According to PBE, In3Na5O4 (Pmm2) has a computed E_gap of 0.0 eV.
According to AM05, CdS (P63mc) has a cell volume per atom of 25 Å³ per atom. In the lab, CdS (F-43m) shows a volume of 24.81 Å³/atom (diffraction).
According to PBE, CdHgSSe (P3m1) has a length of lattice vector a of 4.313 angstrom, a length of lattice vector c of 7.056 angstrom, a calculated density of 6.194 g/cm³, a mean nearest-neighbour distance of 2.621 angstrom, a min. Se–1NN distance of 2.682 angstrom and a longest Se bond length in the first coordination shell of 2.703 angstrom.
At the PBE level, a sheet of HfPtS2Te2 (+1.5% uniaxial strain along a shortest lattice vector) shows a lateral strain ε_lat (in-plane) of -0.258 %.
According to PBEsol, Cd4S2SeTe (Pm) (at 1.5 GPa) has a longest Te bond length in the first coordination shell of 2.776 angstrom and a volume strain ε_V of -2.652 %.
According to vdW-DF-C09, orthorhombic Ta3VO8 (Cmmm, No. 65) has a N(E) within ~0.4 eV of E_F of 0.402 states/eV per atom, a spin polarisation near the Fermi level of 24.23 % and a largest local magnetic moment (spin contribution) of 2.218 μB.
At the PBE level, monoclinic Zr2TiN3 (C2/m, No. 12) (ordered, space group C2/m, 44% unlike pairs) shows a ΔH_f of -1.7 eV/atom.
At the LDA level, hexagonal Co5Cu (P-6m2, No. 187) (under biaxial strain of +1.5% in the (0001) plane) shows a net spin moment of 1.3 μB per atom.